Task: estimate the vdW-DF3-opt2 result for A15 V3Ge [Pm-3n].
Answer: net magnetic moment 0.00 μB per atom

Task: estimate the revPBE result for iseite (Mn2Mo3O8).
Answer: net magnetic moment 0.00 μB per atom

As measured, CrTe2 (P-3m1) has a saturation moment per atom of 0.5667 μB.
Task: estimate the vdW-DF-cx result for 1T-chromium ditelluride [P-3m1].
Answer: net magnetic moment 0.81 μB per atom

When NiCr2O4 (Fd-3m) is measured, the saturation moment per atom is 0.043 μB (spinel).
Q: What does PBE+U give for spinel nickel chromite [Fd-3m] (remark: in its own antiferromagnetic order)?
A: The net magnetic moment is 0.00 μB per atom.

When Co2TiGa (Fm-3m) is measured, the saturation moment per atom is 0.2 μB (L2_1).
Q: What does MS2 give for Co2TiGa [Fm-3m] (remark: in its own antiferromagnetic order)?
A: The net magnetic moment is 0.00 μB per atom.

Q: What does HSE06+D3 give for C15 LaPt2 [Fd-3m]?
A: The net magnetic moment is 0.00 μB per atom.

Task: estimate the B3LYP result for brunogeierite (iron orthogermanate) (remark: in its own antiferromagnetic order).
Answer: net magnetic moment 0.00 μB per atom

Task: estimate the r²SCAN0 result for filled skutterudite CeFe4P12 [Im-3].
Answer: net magnetic moment 0.00 μB per atom